1. WVMo2S8 in P-6m2, on the lattice of WHfMo2S8: HSE06+D3(BJ) DOS near E_F (about ±0.4 eV) 0.040 states/eV per atom, electron spin polarization in an energy window around E_F 33.34 %, maximum atom-resolved spin moment 1.101 Bohr magnetons
2. CrB-type YGe in Cmcm: SevenNet-l3i5 (machine-learned potential) volume per atom 23 A^3/atom
3. Au5Pt in Cmmm, -3.6% biaxial strain in the (100) plane, other dimensions held: EAM (force field) energy relative to the unstrained structure 46.59 meV/atom, ⟨σ_∥⟩ (tension positive) -13.00 GPa
4. HgCdSe2 in P3m1, 3 + 3 superlattice: PET-OMAD-S (machine-learned potential) volume per atom 28 A^3/atom
5. RhNiCuSn in F-43m, on the lattice of RhNiCuGa: DFT-PBEsol (remark: doubtful) DOS near E_F (about ±0.2 eV) 0.531 states/eV per atom, maximum atom-resolved spin moment 0.000 Bohr magnetons
6. Hf2MoSiC4 in P3m1: r²SCAN+SOC computed E_g 0.0 eV
7. Cu2CoSrO4 in P4/mmm: PBEsol+SOC DOS near E_F (about ±0.2 eV) 0.703 states/eV per atom, maximum atom-resolved spin moment 1.317 Bohr magnetons, highest atom-resolved orbital moment m_L in absolute value 0.146 Bohr magnetons
8. Cu3V in Pm-3m: WC magnetic moment 0.7 μ_B/atom
9. PtMgCaGe2 in I-4m2: PET-OMat-S (machine-learned potential) lowest zone-center optical phonon frequency (negative if imaginary) 77.04 1/cm
10. AuCo2Si2 in P4/mbm: MACE-MPA-0 (machine-learned potential) (remark: without LO-TO splitting) highest-frequency Γ mode without LO–TO splitting 324 1/cm
11. CrTa3 in P4/mmm, +2% biaxial strain in the (100) plane, other dimensions held: DFT-HSE06 computed E_g 0.0 eV
12. Ca3PtO4 in I4/mmm: MACE-MPA-0 (machine-learned potential) stiffness matrix element C11 265.8 GPa, stiffness matrix element C12 106.5 GPa, stiffness matrix element C13 9.83 GPa, stiffness matrix element C33 142.6 GPa, stiffness matrix element C44 -28.34 GPa
13. chalcopyrite silver indium telluride, -2.4% biaxial strain in the (100) plane, other dimensions held: MACE-MPA-0 (machine-learned potential) (remark: without LO-TO splitting) highest-frequency Γ mode without LO–TO splitting 166 1/cm [lab value: unstrained AgInTe2 (I-42d): highest zone-centre phonon = 168 cm⁻¹ (far-infrared reflectivity)]
14. MoCs2Br5 in P4/mmm: DFT-HSE06 (remark: not the ground state) volume per atom 41 A^3/atom
15. WTi5N3 in P3m1: DFT-r2SCAN mass density 6.952 g cm⁻³, average nearest-neighbor distance ⟨d_NN⟩ 2.071 Å, unit-cell edge length a 3.000 Å, length of lattice vector c 14.25 Å, mean bond length between the Ti site and its 3 nearest neighbours 2.068 Å
16. In3BAs3Sb in Pm: PET-MAD-S 1.6 (machine-learned potential) (remark: without LO-TO splitting) highest-frequency Γ mode without LO–TO splitting 520 1/cm